Calculated properties

VNbSiGe (space group Pmm2) / r2SCAN-L / average volume per atom: 15.3 Å³ per atom
cubic Li3Bi (space group Fm-3m) / LDA / average volume per atom: 17.6 Å³ per atom
PbO2 (space group Pnma) / GGA-PBEsol / average volume per atom: 13.4 Å³ per atom [measured: PbO2 (P42/mnm): volume 13.87 Å³/atom (diffraction)]
ordered Rb2S0.5Se0.5 (space group P4/mmm), biaxially strained by -1% in the (001) plane / vdW-DF-cx / average volume per atom: 39.7 Å³ per atom
wurtzite CdTe, +0.5% axial strain in the [0001] direction / bond-order (force field) / average volume per atom: 34.2 Å³ per atom [measured: unstrained CdTe (F-43m): volume 34.01 Å³/atom (diffraction)]
ordered Ga0.75Al0.25N (space group I-42m), -3% axial strain in the [001] direction / CHGNet 0.3.0 (machine-learned potential) / average volume per atom: 11.4 Å³ per atom
β-Al2TiO5 (space group Cmcm), -2% uniaxial strain along [001] / vdW-DF3-opt2 / average volume per atom: 10.2 Å³ per atom
AgZnBi (space group C2/m) / HSE / average volume per atom: 22.9 Å³ per atom
MoRu3 (space group P6_3/mmc) / GGA-PBEsol / average volume per atom: 13.8 Å³ per atom
L12 CrPt3 (space group Pm-3m), +2.25% biaxial strain in the (110) plane / r²SCAN / average volume per atom: 15.2 Å³ per atom [measured: unstrained CrPt3 (Pm-3m): volume 14.52 Å³/atom (diffraction)]
ordered Mg0.25Hg0.75S0.5Se0.5 (space group R3m) / GGA-PBEsol / average volume per atom: 21.0 Å³ per atom
Mg2Lu2Zr (space group I4/mmm) / HSE / average volume per atom: 25.8 Å³ per atom